1. Ag₂KSbSe₄ (space group Ama2): r2SCAN+rVV10 total magnetic moment per atom 0.00 μB/atom
2. Cu3Pt3S8 (space group R-3m): r²SCAN density 6.78 g/cc, energy relative to competing phases 8 meV atom⁻¹, E_coh per atom 4.13 eV/atom, electronic DOS g(EF) 0.21 per eV per atom
3. zirconium tin telluride (ZrSnTe₄) (space group Cmc2₁): Boltzmann equation in r2SCAN+rVV10 proportion of κL due to wave-like phonon tunnelling at 300 K (Boltzmann equation, r2SCAN) 1.91 %, lowest directional κL at 300 K (r2SCAN, phonon BTE) 0.83 W/(m·K), r2SCAN BTE mode-averaged phonon linewidth normalized by frequency at 300 K 1.70 %, mean phonon thermal conductivity κph at 300 K calculated using r2SCAN with van der Waals corrections 2.93 W/(m·K)
4. strontium tungsten oxide (SrW₂O₆) (space group C2/m): HSE06, of the electrons alone, at long wavelengths birefringence Δn 0.628, optical index n 2.084
5. calcium magnesium iron oxide (CaMg₁₄FeO₁₆) (space group Pmmm): r2SCAN+U maximum on-site magnetic moment 3.37 μ_B, net magnetization 0.00 T, energy of the lowest non-ferromagnetic order relative to the ferromagnetic state -31 meV per magnetic atom
6. Hf5NbN6 (space group C2/m): r²SCAN rigidity modulus 157 GPa, Young's modulus 399 GPa
7. chromium arsenide (CrAs) (space group P6₃/mmc): r²SCAN formation enthalpy -0.40 eV/atom
8. Al₆Ca₄O₁₂Te (space group I4̄3m): HSE HSE06-BTE ratio of four-phonon to total scattering for heat-conducting modes at T = 300 K 24.0 %
9. scandium chromium carbide (Sc₂CrC₃) (space group Pbam): r²SCAN cell volume per atom 11.1 Å^3/atom; vs experiment: volume = 11.17 Å³/atom (diffraction)
10. CaSi₂O₅ (space group Pbam): r2SCAN with independent particles and HSE06's gap, where absorption reaches 1 per μm absorption onset (α = 1 μm⁻¹) 7.53 eV
11. Mn2InMo3Se8 (space group R-3m): HSE calculated direct band gap 1.45 eV
12. Na2HgGeO4 (space group I-4): r2SCAN, of the electrons alone, at long wavelengths birefringence Δn 0.103, optical index n 1.871